Simulation summary

Within DFT (r2SCAN), Rb4Na2AsP (P-6m2) is found to have an average electron effective mass of 0.15 m₀.

LiZnSBr (P3m1) was studied in DFT-LDA, where its ΔE_f equals -1.3 eV per atom.

InAg₂Au₃ (P6̄m2, No. 187) was studied in DFT (PBEsol), where its density of states within about 0.2 eV of the Fermi energy equals 0.280 states/eV per atom.

Within optPBE-vdW, HZnOF (Pnma, No. 62) (+1.5% shear deformation between [100] and [010]) is found to have a strain energy of 0.199 meV per atom and a shear stress τ of 0.428 GPa.

FePd3Al4 (P4/mmm) was studied in SOGGA, where its lowest ω_opt(Γ) (< 0 if imaginary) equals 85.79 cm^-1.

Within hybrid DFT (HSE06), Sn₂Rh₃Sr (P6mm, No. 183) (in the CaRh₃Sn₂ lattice) is found to have a calculated band-gap energy of 0.0 eV.

Within PET-OMat-S (machine-learned potential), Y₂TeSe (R3m, No. 160) (uniaxial strain ε = -0.75% along [112̄0]) is found to have a V/N of 27 Å^3/atom.

Within DFT (r2SCAN), cadmium oxide (R3m, No. 160) (remark: without LO-TO splitting) is found to have a maximum zone-center phonon frequency (no LO-TO splitting) of 453 cm^-1. Experimentally, CdO (rocksalt, Fm-3m) has a highest zone-centre phonon of 262 cm⁻¹ (infrared measurements).

GaInSc₂N₄ (P3m1, No. 156) (uniaxial strain ε = +0.8% along [0001]) was studied in GW (G0W0 from r2SCAN), where its calculated minimum direct energy gap equals 2.454 eV.

Within PET-MAD-S 1.6 (machine-learned potential), Ru₃W₅ (P4̄m2, No. 115) is found to have a lowest ω_opt(Γ) (< 0 if imaginary) of 79.55 cm^-1.

PdLaP (I4₁md, No. 109) was studied in hybrid DFT (HSE06) (remark: without LO-TO splitting), where its maximum zone-center phonon frequency (no LO-TO splitting) equals 314 cm^-1.

Sc₃La₂P₄As (Imm2, No. 44) was studied in SevenNet-l3i5 (machine-learned potential), where its isotropic aggregate V_S equals 2.690 km/s and its θ_D^el equals 317.4 K.

AlSr₂BaO (P4/mmm, No. 123) was studied in hybrid DFT (HSE06), where its calculated band-gap energy equals 0.0 eV.

Within DFT (PBEsol), iron disilicide (I4/mcm, No. 140) (remark: not the ground state) is found to have a total magnetic moment per atom of 0.3 μ_B/atom.

Within hybrid DFT (HSE06), Zn₄PbSe₂Te₃ (R3m, No. 160) (in the CdZn₄Se₂Te₃ lattice) (remark: without LO-TO splitting) is found to have a maximum zone-center phonon frequency (no LO-TO splitting) of 241 cm^-1.

Within DFT (r2SCAN), Mg₂SrSi₂ (I4/mmm, No. 139) is found to have a ΔE_f of -0.4 eV per atom.

Within DFT (r2SCAN), RbKAuAs (Ama2) (at 6 GPa) is found to have a lattice parameter along the a axis of 5.847 angstrom, a b-axis lattice constant of 7.472 angstrom, a lattice constant c of 9.579 angstrom, a volumetric mass density of 6.293 g/cm³, a mean nearest-neighbour (NN) spacing of 2.869 angstrom and a shortest center-to-vertex distance in the Au coordination polyhedron of 2.484 angstrom.

open-framework silicon (Si24) (ε_biax = -0.5% in the (010) plane) was studied in hybrid DFT (HSE06), where its lattice parameter along the a axis equals 3.810 angstrom, its b-axis lattice constant equals 10.71 angstrom, its lattice constant c equals 12.62 angstrom, its volumetric mass density equals 2.173 g/cm³, its mean nearest-neighbour (NN) spacing equals 2.338 angstrom and its shortest center-to-vertex distance in the Si coordination polyhedron equals 2.335 angstrom. In experiments on Si (Cmcm), a = 3.818, b = 10.692, c = 12.637 Å (powder X-ray diffraction, on the paper's own axes). In experiments on unstrained Si (Si24, Cmcm), the density is 2.163 g/cm³.

Within MS2, CsRbCdZnF6 (F-43m) is found to have an average electron effective mass of 0.42 m₀.

Within hybrid DFT (HSE06), zinc-blende ZnS is found to have a calculated band-gap energy of 3.4 eV. Experiment gives it a band gap of 3.68 eV (zinc blende, direct, bulk).

Within DFT (PBEsol), Tl2MnSnS4 (I-42m) is found to have a total magnetic moment per atom of 0.0 μ_B/atom.

Within r2SCAN+D3(BJ), TiAg₂BeS₄ (I4̄2m, No. 121) (remark: without LO-TO splitting) is found to have a maximum zone-center phonon frequency (no LO-TO splitting) of 487 cm^-1.

WLuCa₂O₆ (C2/m, No. 12) (in the Sr₂LuWO₆ lattice) was studied in hybrid DFT (HSE06) (remark: doubtful: the cells may be in different spin or electronic states, so their differences needn't come from the stated change), where its density of states within about 0.2 eV of the Fermi energy equals 0.268 states/eV per atom.

HgPb₂SeS₂ (C2/c, No. 15) was studied in CAM-B3LYP, where its calculated minimum direct energy gap equals 3.405 eV.